[DFT (PBEsol)] MgCuAs (P63/mmc): atomic volume = 17 A^3/atom; vs measured: MgCuAs (P4/nmm): volume 16.31 Å³/atom (diffraction)
[DFT (PBEsol)] Pd3Ag2AuO6 (P2/m): mean density of states in a window of roughly ±0.4 eV centred on EF = 0.356 states/eV per atom
[r2SCAN meta-GGA] CdTa₂O₆ (Imm2): lowest zone-center optical phonon frequency (negative if imaginary) = 67.92 cm-1
[optB86b-vdW] Cd₅ZnSTe₅ (P3m1) (remark: doubtful: it includes the strain energy of another functional's geometry): enthalpy of formation = -0.4 eV per atom